Simulation summary

Q: What does PBEsol give for Co<sub>3</sub>N<sub>2</sub> (space group I4/mmm, tetragonal)?
A: The near-Fermi-level density of states (DOS, window half-width ≈ 0.2 eV) is 0.822 states/eV per atom, the spin polarization around the Fermi energy is -57.22 % and the largest atomic spin magnetic moment is 0.806 μB.

Task: estimate the HISS result for Ti<sub>4</sub>MoGeSi<sub>2</sub> (space group Imm2, orthorhombic) (+2.4% equibiaxial strain in (001)).
Answer: near-Fermi-level density of states (DOS, window half-width ≈ 0.2 eV) 0.439 states/eV per atom, E<sub>strain</sub> 10.02 meV atom⁻¹ and half-trace of the in-plane stress tensor (compression negative) 4.545 GPa

Q: What does r²SCAN give for FeRhPt (space group I4mm, tetragonal) (+3.6% shear deformation between [001] and [100]) (remark: not the ground state)?
A: The near-Fermi-level density of states (DOS, window half-width ≈ 0.2 eV) is 0.667 states/eV per atom, the avg. Fermi velocity v<sub>F</sub> is 5.040 10⁵ m/s, the spin polarization around the Fermi energy is -33.50 % and the largest atomic spin magnetic moment is 3.409 μB.

Q: What does PBEsol give for Zr<sub>2</sub>Ti<sub>4</sub>GeAs<sub>2</sub> (space group Amm2, orthorhombic) (+1% equibiaxial strain in (001)) (remark: doubtful: the average over energy may be far from the value at the Fermi level itself, and can even change the other way)?
A: The near-Fermi-level density of states (DOS, window half-width ≈ 0.2 eV) is 0.522 states/eV per atom.

Q: What does LDA give for rhenium ditelluride (ReTe<sub>2</sub>) (space group P-3m1, trigonal)?
A: The near-Fermi-level density of states (DOS, window half-width ≈ 0.2 eV) is 0.853 states/eV per atom, the avg. Fermi velocity v<sub>F</sub> is 2.828 10⁵ m/s, the spin polarization around the Fermi energy is 41.50 % and the largest atomic spin magnetic moment is 0.839 μB.

Task: estimate the HSE06 result for Hf<sub>2</sub>Rh<sub>6</sub>C (space group Fm-3m, cubic).
Answer: near-Fermi-level density of states (DOS, window half-width ≈ 0.2 eV) 0.392 states/eV per atom

Task: estimate the BLYP result for PtAu<sub>2</sub>AgIn<sub>2</sub> (space group R3m, rhombohedral).
Answer: near-Fermi-level density of states (DOS, window half-width ≈ 0.2 eV) 0.385 states/eV per atom

Q: What does r²SCAN give for FeNiAl2 (space group P4/mmm)?
A: The near-Fermi-level density of states (DOS, window half-width ≈ 0.2 eV) is 0.472 states/eV per atom and the avg. Fermi velocity v<sub>F</sub> is 3.723 10⁵ m/s.

Task: estimate the r2SCAN-L result for Au<sub>6</sub>In<sub>2</sub>SnSb (space group P-6m2, hexagonal).
Answer: near-Fermi-level density of states (DOS, window half-width ≈ 0.2 eV) 0.475 states/eV per atom

Q: What does LDA give for Cu<sub>6</sub>CoNi (space group P-6m2, hexagonal)?
A: The near-Fermi-level density of states (DOS, window half-width ≈ 0.2 eV) is 0.602 states/eV per atom and the largest atomic spin magnetic moment is 1.512 μB.

Task: estimate the PBEsol result for SrMoF6 (space group C2/m).
Answer: near-Fermi-level density of states (DOS, window half-width ≈ 0.2 eV) 0.865 states/eV per atom, spin polarization around the Fermi energy 100 % and largest atomic spin magnetic moment 1.674 μB

Q: What does PBEsol give for Ti<sub>5</sub>MoRh<sub>4</sub> (space group P4/mmm, tetragonal)?
A: The near-Fermi-level density of states (DOS, window half-width ≈ 0.2 eV) is 0.894 states/eV per atom.

Q: What does optB88-vdW give for Mn<sub>3</sub>Ge (space group I4/mmm, tetragonal)?
A: The near-Fermi-level density of states (DOS, window half-width ≈ 0.2 eV) is 0.629 states/eV per atom, the avg. Fermi velocity v<sub>F</sub> is 2.726 10⁵ m/s, the spin polarization around the Fermi energy is -55.27 % and the largest atomic spin magnetic moment is 2.684 μB.
Measurements on it find an ordered moment of 1.7 μB (D0_22, for Mn, 298 K, composition Mn3.4Ge, site II, alternative solution).

Q: What does PBEsol give for Ti<sub>2</sub>CoSb (space group P2<sub>1</sub>/m, monoclinic) (in the unit cell of Zr<sub>2</sub>CoSb)?
A: The near-Fermi-level density of states (DOS, window half-width ≈ 0.2 eV) is 0.907 states/eV per atom, the Hill shear modulus is 34.86 GPa, the Young's modulus E in the Hill approximation is 85.62 GPa, the isotropic Poisson ratio (VRH) is 0.228, the longitudinal sound velocity v<sub>l</sub> (polycrystalline) is 4.068 km/s and the polycrystalline transverse sound velocity is 2.414 km/s.

Task: estimate the LDA result for TlGeTe<sub>3</sub> (space group P2<sub>1</sub>/m, monoclinic) (pressure: 0.5 GPa) (remark: doubtful: the cells may differ in a second way, such as a distortion that only some of them made, so their differences needn't come from the stated change).
Answer: near-Fermi-level density of states (DOS, window half-width ≈ 0.2 eV) 0.451 states/eV per atom

Q: What does r²SCAN give for Ca<sub>2</sub>Ir<sub>2</sub>Al (space group Immm, orthorhombic) (+1.5% [001] uniaxial strain, lateral dimensions fixed)?
A: The near-Fermi-level density of states (DOS, window half-width ≈ 0.2 eV) is 0.424 states/eV per atom, the E<sub>strain</sub> is 1.714 meV atom⁻¹ and the uniaxial stress (tension positive) is 1.853 GPa.

Q: What does MS0 give for Ta<sub>6</sub>AlGaP (space group P-6, hexagonal) (in the unit cell of Zr<sub>6</sub>AlGaP)?
A: The near-Fermi-level density of states (DOS, window half-width ≈ 0.2 eV) is 0.647 states/eV per atom.

Task: estimate the HSE06 result for Cu3AsSe4 (space group P-43m) (-3% uniaxial strain along [001], other dimensions held).
Answer: near-Fermi-level density of states (DOS, window half-width ≈ 0.2 eV) 0.151 states/eV per atom

Q: What does AM05 give for zirconium tin carbide MAX phase?
A: The near-Fermi-level density of states (DOS, window half-width ≈ 0.2 eV) is 0.403 states/eV per atom.

Q: What does PBEsol give for TiPt<sub>2</sub>Al (space group P4/mmm, tetragonal) (-1% equibiaxial strain in (001))?
A: The near-Fermi-level density of states (DOS, window half-width ≈ 0.2 eV) is 0.607 states/eV per atom, the avg. Fermi velocity v<sub>F</sub> is 3.951 10⁵ m/s, the E<sub>strain</sub> is 1.713 meV atom⁻¹ and the half-trace of the in-plane stress tensor (compression negative) is -2.013 GPa.

Task: estimate the rSCAN result for Heusler TiCo<sub>2</sub>Sn (+3% (110) biaxial strain, out-of-plane dimension fixed).
Answer: near-Fermi-level density of states (DOS, window half-width ≈ 0.2 eV) 0.224 states/eV per atom, avg. Fermi velocity v<sub>F</sub> 4.326 10⁵ m/s, spin polarization around the Fermi energy 97.70 % and largest atomic spin magnetic moment 1.254 μB
As measured, unstrained TiCo2Sn (Fm-3m) has an ordered moment of 1.03 μB (for Co, Moment per Co).

Q: What does LDA give for tetragonal dimolybdenum boride (uniaxial [001] strain of -0.5%)?
A: The near-Fermi-level density of states (DOS, window half-width ≈ 0.2 eV) is 0.727 states/eV per atom.

Q: What does LDA (VWN) give for Hf<sub>5</sub>Te<sub>4</sub> (space group I4/m, tetragonal) (+4.5% shear deformation between [001] and [100])?
A: The near-Fermi-level density of states (DOS, window half-width ≈ 0.2 eV) is 0.561 states/eV per atom.

Task: estimate the r2SCAN+SOC result for Ni<sub>3</sub>Fe (space group I4/mmm, tetragonal).
Answer: near-Fermi-level density of states (DOS, window half-width ≈ 0.2 eV) 0.841 states/eV per atom, largest atomic spin magnetic moment 3.067 μB and largest orbital moment magnitude on any atom 0.046 μB
Experiment gives Ni3Fe (Cu3Au type, Pm-3m) an ordered moment of 2.99 μB (for Fe, ordered state).

Task: estimate the optB88-vdW result for Ti2PSb (space group P63/mmc) (+1% uniaxial strain along [11-20]).
Answer: near-Fermi-level density of states (DOS, window half-width ≈ 0.2 eV) 0.407 states/eV per atom, E<sub>strain</sub> 0.802 meV atom⁻¹ and uniaxial stress (tension positive) 1.321 GPa

Q: What does PBEsol give for WMoRu2 (space group P4/mmm)?
A: The near-Fermi-level density of states (DOS, window half-width ≈ 0.2 eV) is 0.992 states/eV per atom, the avg. Fermi velocity v<sub>F</sub> is 5.336 10⁵ m/s, the Hill shear modulus is 137.5 GPa, the Young's modulus E in the Hill approximation is 360.6 GPa, the elastic tensor component C<sub>11</sub> is 566.9 GPa and the elastic tensor component C<sub>12</sub> is 139.7 GPa.

Q: What does r2SCAN+SOC give for Fe<sub>6</sub>GaIn (space group P4/mmm, tetragonal)?
A: The near-Fermi-level density of states (DOS, window half-width ≈ 0.2 eV) is 0.546 states/eV per atom, the largest atomic spin magnetic moment is 2.675 μB and the largest orbital moment magnitude on any atom is 0.055 μB.

Task: estimate the PBEsol result for Sc<sub>6</sub>O (space group P-31m, trigonal) (-1.2% equibiaxial strain in (0001)).
Answer: near-Fermi-level density of states (DOS, window half-width ≈ 0.2 eV) 1.478 states/eV per atom, E<sub>strain</sub> 3.235 meV atom⁻¹ and half-trace of the in-plane stress tensor (compression negative) -1.980 GPa

Task: estimate the r2SCAN+rVV10 result for SrTaO2 (space group C2/m).
Answer: near-Fermi-level density of states (DOS, window half-width ≈ 0.2 eV) 0.511 states/eV per atom and avg. Fermi velocity v<sub>F</sub> 3.995 10⁵ m/s

Q: What does PBEsol give for Sr<sub>2</sub>Au<sub>6</sub>Sn (space group C2/m, monoclinic)?
A: The near-Fermi-level density of states (DOS, window half-width ≈ 0.2 eV) is 0.347 states/eV per atom.

Task: estimate the r²SCAN result for TaNbPd (space group P4/nmm, tetragonal) (-1.5% equibiaxial strain in (001)).
Answer: near-Fermi-level density of states (DOS, window half-width ≈ 0.2 eV) 0.696 states/eV per atom, E<sub>strain</sub> 6.555 meV atom⁻¹ and half-trace of the in-plane stress tensor (compression negative) -4.477 GPa

Task: estimate the HSE06 result for PdAuSn<sub>6</sub> (space group R-3, rhombohedral).
Answer: near-Fermi-level density of states (DOS, window half-width ≈ 0.2 eV) 0.356 states/eV per atom